r²SCAN run on CdSn2Pb3S6 (space group P4mm), 0.5 GPa finished: length of lattice vector a = 4.140 Å, unit-cell parameter c = 17.50 Å, crystallographic density Dx = 6.446 g cm⁻³, average nearest-neighbor distance = 2.752 Å, average of the 2 shortest interatomic distances from the Cd site = 2.646 Å
GGA-PBE run on Zn2CuO3 (space group C2) finished: density of states within about 0.4 eV of the Fermi energy = 0.582 states/eV per atom, highest spin moment of any atom = 0.000 Bohr magnetons
GGA-PBE run on ordered In0.5Sc0.5N (space group P4/mmm) (remark: without LO-TO splitting) finished: maximum zone-center phonon frequency (no LO-TO splitting) = 492 cm⁻¹
optB88-vdW run on theta-tantalum nitride (space group P-6m2) (remark: without LO-TO splitting) finished: maximum zone-center phonon frequency (no LO-TO splitting) = 527 cm⁻¹
GLLB-SC run on Hf3Ge3N8 (space group R3) finished: average electron effective mass = 0.33 m₀
GGA-PBEsol run on Zr2Ge2SeS (space group P4mm) (remark: doubtful) finished: density of states within about 0.2 eV of the Fermi energy = 0.149 states/eV per atom
HSE06@PBE run on AlB2N3 (space group Imm2), sheared by +1.5% between the [010] and [001] axes finished: calculated band gap = 4.4 eV
GGA-PBE run on hydrophilite (calcium chloride), (010) biaxial strain, ε = -1.2% (remark: doubtful: the cell may not be fully relaxed) finished: calculated band gap = 5.4 eV [measured: unstrained CaCl2 (Pnnm): band gap = 10.5 eV (single crystal, XPS and quantum yield)]
SevenNet-0+D3(BJ) (machine-learned potential) run on Sn2GeSiO8 (space group Pm), +0.75% biaxial strain in the (001) plane finished: energy relative to the unstrained structure = 1.080 meV/atom, half-trace of the in-plane stress tensor (compression negative) = 2.160 GPa
PBE+U run on SrCr2BiO6 (space group R3) finished: magnetization M = 0.5 μB/atom
GGA-PBE run on Sn2GeSi3N8 (space group Pm), -3% biaxial strain in the (010) plane, other dimensions held (remark: doubtful) finished: orientationally averaged effective hole mass (harmonic average) = 1.828 m₀, energy relative to the unstrained structure = 26.06 meV/atom
HSEsol run on ordered Cd0.5Zn0.5O (space group P3m1) finished: calculated band gap = 1.4 eV
rev-vdW-DF2 run on Cd4YPO4 (space group P4/mmm), (001) biaxial strain, ε = +2.4% (remark: doubtful: it includes the strain energy of another functional's geometry) finished: energy relative to the unstrained structure = 16.50 meV/atom
EAM (force field) run on Al4WTi (space group Amm2) finished: V/N = 17 A^3/atom
LDA run on ordered Mg0.4Zn0.6O (space group I-4m2) finished: average electron effective mass = 0.23 m₀
PBE+D3(BJ) run on NaYF2I2 (space group R3m) finished: length of lattice vector a = 4.148 Å, unit-cell parameter c = 30.97 Å, crystallographic density Dx = 4.358 g cm⁻³, average nearest-neighbor distance = 2.566 Å
r2SCAN+rVV10 run on SnNbS4 (space group P-6m2) finished: density of states within about 0.2 eV of the Fermi energy = 0.603 states/eV per atom
MACE-MPA-0 (machine-learned potential) run on 4H-silicon carbide (remark: without LO-TO splitting) finished: maximum zone-center phonon frequency (no LO-TO splitting) = 878 cm⁻¹ [measured: SiC (3-layer polytype, F-43m): highest zone-centre phonon = 795 cm⁻¹ (Raman)]
GGA-PBE run on Ga3Co (space group P4_2/mnm), -1.5% [001] uniaxial strain finished: energy relative to the unstrained structure = 1.108 meV/atom, tension-positive uniaxial stress = -1.575 GPa
MACE-MPA-0 (machine-learned potential) run on BiSbTe3 (space group R3m) (remark: doubtful: it relaxed to a cell whose proportions differ from the given one's by over 8%) finished: V/N = 33 A^3/atom
GGA-PBEsol run on β-LiAl (space group Fd-3m), +1.5% biaxial strain in the (001) plane, other dimensions held finished: density of states within about 0.2 eV of the Fermi energy = 0.186 states/eV per atom, Fermi velocity averaged over the Fermi surface = 5.488 10⁵ m/s, energy relative to the unstrained structure = 2.030 meV/atom, half-trace of the in-plane stress tensor (compression negative) = 1.540 GPa
r²SCAN run on SnHfSSe3, isolated sheet, biaxially strained in plane by +1.5% finished: energy relative to the unstrained structure = 4.320 meV/atom, average in-plane stress σ2D (+ tensile, − compressive) = 1.159 N/m
GGA-PBEsol run on Zn2MgO3 (space group P3m1), (10-10) biaxial strain, ε = +3% finished: unit-cell parameter c = 15.98 Å, crystallographic density Dx = 4.613 g cm⁻³, average nearest-neighbor distance = 1.987 Å, minimum distance from O to its nearest neighbors = 1.972 Å, maximum distance from O to its first-shell neighbors = 2.011 Å, εzz (z normal to the (10-10) plane) = -3.196 %
GGA-PBEsol run on NaOH (space group Pbcm) finished: calculated smallest direct gap = 3.403 eV
MACE-MPA-0 (machine-learned potential) run on NiCoIrSi6 (space group I4mm) finished: V/N = 14 A^3/atom
GGA-PBE run on VBiO2Se2 (space group Cmmm), lattice parameters set to BiTaO2Se2 values finished: density of states within about 0.2 eV of the Fermi energy = 0.689 states/eV per atom, spin polarization near the Fermi level = 39.19 %, highest spin moment of any atom = 0.634 Bohr magnetons
r²SCAN run on MnCo (space group P-6m2) finished: V/N = 10 A^3/atom
r²SCAN run on ThCr2Si2-type Rh2BaAs2, -1% [100] uniaxial strain finished: V/N = 21 A^3/atom
WC run on CoNi3Si2 (space group P-3m1) finished: calculated band gap = 0.0 eV
GFN1-xTB (tight binding) run on ordered Si0.5Ge0.5 (space group P-6m2), +1% [11-20] uniaxial strain finished: softest optical mode frequency at q = 0 (negative if unstable) = 62.61 cm⁻¹
LDA run on Ru2Gd (space group Fd-3m), (001) biaxial strain, ε = -1.2% finished: calculated band gap = 0.0 eV
rev-vdW-DF2 run on InPN2 (space group Pmmn) finished: calculated band gap = 0.0 eV